DFT results

Q: What does DFT-PBEsol give for a Ba2Pt2Al(10-10) slab (No. 166) (6.3 Å film)?
A: The electronic DOS in a window of about ±0.2 eV centered on the Fermi energy is 0.665 states/eV per atom.

Q: What does DFT-r2SCAN give for Ti substituting for La (8-fold site) in La2SiO5 (P21/c) (1 in 8) (remark: doubtful: two programs disagree under PBEsol)?
A: The largest local spin magnetic moment μ_spin is 0.668 μ_B.

Q: What does DFT-r2SCAN give for an iridium dopant on a platinum site in L10 CoPt (6.25% Ir)?
A: The electronic DOS in a window of about ±0.4 eV centered on the Fermi energy is 0.833 states/eV per atom, the spin polarization near the Fermi level is -62.16 %, the total magnetic moment per cell is 38.86 μ_B and the largest local spin magnetic moment μ_spin is 2.142 μ_B.

Task: estimate the DFT-PBEsol result for a neutral missing zinc atom in ZnIn2Se4 (No. 111) (28-atom cell, from the pure elements).
Answer: defect formation enthalpy ΔH_f 3.05 eV

Q: What does vdW-DF give for palmierite-type K2PbMo2O8?
A: The hole eff. mass (directional harmonic avg.) is 1.176 m0.

Q: What does r2SCAN+SOC give for a magnesium dopant on a scandium site in ScRh3B4 (No. 176) (1 in 4) (remark: doubtful: it includes the strain energy of another functional's geometry)?
A: The substitutional energy is 2.04 eV.

Task: estimate the DFT-HSE06 result for the (11-20) surface of AuPd2InSn2 (P-3m1) (4.6 Å film) (remark: doubtful: it includes the strain energy of another functional's geometry).
Answer: γ_surf 0.70 J/m2

Q: What does DFT-r2SCAN give for the (010) surface of Sc5GaN6 (C2/m) (9.4 Å film)?
A: The γ_surf is 2.74 J/m2.

Task: estimate the optB88-vdW result for a lead dopant on a zirconium site in BaZrO3 (No. 140) (1 in 8).
Answer: computed max. energy gap near E_F 2.453 eV and computed gap between the highest occupied and lowest unoccupied levels 2.453 eV
When undoped BaZrO3 (perovskite, Pm-3m) is measured, the band gap is 5.0 eV (powder, optical spectroscopy).

Task: estimate the DFT-r2SCAN result for a niobium dopant on a tungsten site in a sheet of WO2F2 (25% Nb).
Answer: ionisation energy 9.03 eV

Task: estimate the DFT-PBEsol result for Co3Ni3Cu4 (No. 156).
Answer: ΔH_f 0.02 eV atom⁻¹

Task: estimate the AM05 result for a barium dopant on a cesium site (site 2 of 3) in Cs3KS2 (No. 115) (1 in 12) (remark: doubtful).
Answer: total magnetic moment per cell 0.111 μ_B and largest local spin magnetic moment μ_spin 0.001 μ_B

Q: What does DFT-r2SCAN give for Nb substituting for Hf in HfCr2Al5 (C2/m) (1 in 4) (remark: doubtful: the cells may be in different spin or electronic states, so their differences needn't come from the stated change)?
A: The substitutional energy is -3.90 eV.

Task: estimate the DFT-r2SCAN result for a ruthenium dopant on a cobalt site in La5Co2Sn (No. 69) (1 in 8) (remark: doubtful: it includes the strain energy of another functional's geometry).
Answer: substitutional energy -0.94 eV

Task: estimate the BEEF-vdW result for a gallium dopant on a zinc site in LaAuZnAs2 (No. 156) (1 in 9) (remark: doubtful: it includes the strain energy of another functional's geometry).
Answer: substitutional energy 0.48 eV

Task: estimate the DFT-HSE06 result for a Pd4Cu3Ga2(10-10) slab (No. 164) (10.9 Å film).
Answer: workfunction 4.46 eV

Q: What does PBEsol+DMFT give for a sodium dopant on a cobalt site in β-CoGa (1 in 16)?
A: The long-time d-shell moment in the paramagnet (maximum over sites) is 0.254 μ_B and the max. d-shell μ_inst is 1.389 μ_B.

Task: estimate the DFT-HSE06 result for a Hf5VRu4(110) slab (No. 123) (6.8 Å film).
Answer: workfunction 4.36 eV

Q: What does r2SCAN+D3(BJ)-ATM give for Ti substituting for Y (9-fold site) in Y2I3 (C2/m) (1 in 12)?
A: The total magnetic moment per cell is 1 μ_B and the largest local spin magnetic moment μ_spin is 1.726 μ_B.

Q: What does r2SCAN+SOC give for a tantalum dopant on a niobium site in NbRh2Pt (No. 123) (1 in 8) (remark: doubtful: it includes the strain energy of another functional's geometry)?
A: The substitutional energy is -0.28 eV.

Q: What does DFT (LDA) give for V3Te2 (No. 69)?
A: The electronic DOS in a window of about ±0.4 eV centered on the Fermi energy is 0.753 states/eV per atom.

Q: What does HSE12 give for Ta3V3RhNi (No. 146)?
A: The cell volume per atom is 14.7 Å³/atom.

Q: What does r2SCAN+SOC give for the (010) surface of AuAsTe4 (C2/m) (4.2 Å film) (remark: doubtful: it includes the strain energy of another functional's geometry)?
A: The γ_surf is 0.23 J/m2.

Task: estimate the DFT-r2SCAN result for a TiV2Ru(110) slab (No. 216) (4.2 Å film).
Answer: γ_surf 2.53 J/m2

Q: What does DFT-r2SCAN give for a MoRh4Pt4(100) slab (No. 139) (8.2 Å film)?
A: The workfunction is 5.17 eV.

Task: estimate the DFT-r2SCAN result for NiAg8In5 (No. 38).
Answer: electronic DOS in a window of about ±0.4 eV centered on the Fermi energy 0.325 states/eV per atom

Q: What does BEEF-vdW give for a Ca2Pt2In(100) slab (No. 15) (14.5 Å film) (remark: doubtful: it includes the strain energy of another functional's geometry)?
A: The γ_surf is 0.92 J/m2.

Q: What does DFT-PBEsol give for MgCd3SeTe3 (No. 156) (remark: without LO-TO splitting)?
A: The highest optical phonon frequency at Γ is 262 cm⁻¹.

Task: estimate the rVV10 result for CrAlSe3 (Cmc21) (remark: without LO-TO splitting).
Answer: highest optical phonon frequency at Γ 389 cm⁻¹

Task: estimate the SCAN result for a germanium dopant on a tin site in a sheet of SnPtO4 (25% Ge).
Answer: computed max. energy gap near E_F 2.595 eV and computed gap between the highest occupied and lowest unoccupied levels 2.595 eV

Task: estimate the r2SCAN+rVV10 result for a zinc dopant on a lithium site in K2LiSb (No. 63) (1 in 8) (remark: doubtful).
Answer: substitutional energy 1.25 eV

Q: What does DFT-HSE06 give for Hf2ZrTiN4 (No. 123)?
A: The electronic DOS in a window of about ±0.4 eV centered on the Fermi energy is 0.309 states/eV per atom.